Within AM05+SOC, InN in F-43m, cubic is found to have a volume of 16 Å³ per atom. In experiments on InN (P63mc), the volume is 15.39 Å³/atom (diffraction).
WVN2 in P3m1 was studied in LDA, where its volume equals 11 Å³ per atom.
Ga₃B₃N₄P₂ in P3m1, trigonal was studied in rev-vdW-DF2, where its volume equals 12 Å³ per atom.
Within GFN1-xTB (tight binding), ZrSe₃ in P2₁/m, monoclinic (+1% uniaxial strain along [010]) is found to have a volume of 22 Å³ per atom. Measurements on unstrained ZrSe3 (P21/m) find a volume of 23.74 Å³/atom (diffraction).
Within PBE+U, CdFeNb₂O₇ in Ima2, orthorhombic is found to have a volume of 13 Å³ per atom.
ordered Ge₀.₂₅Si₀.₇₅O₂ in C2, monoclinic was studied in PBE, where its volume equals 15 Å³ per atom.
Cu₂O in Pn-3m, cubic was studied in rigid-ion Morse (force field), where its volume equals 13 Å³ per atom. In the lab, Cu2O (Pn-3m) shows a volume of 12.96 Å³/atom (diffraction).
WSiC₂ in P-4m2, tetragonal was studied in PBE, where its volume equals 12 Å³ per atom.
Cd2STe in P3m1 (+2% biaxial strain in the (0001) plane) was studied in PBEsol, where its volume equals 30 Å³ per atom.
Within SevenNet-l3i5 (machine-learned potential), YSc₄GaN₆ in C2, monoclinic is found to have a volume of 12 Å³ per atom.
WC-type MoP was studied in PBE, where its volume equals 15 Å³ per atom. In experiments on MoP (P-6m2), the volume is 14.35 Å³/atom (diffraction).
Within SevenNet-l3i5 (machine-learned potential), Cs₂FeGaS₄ in C2, monoclinic (+1.5% biaxial strain in the (001) plane) is found to have a volume of 33 Å³ per atom.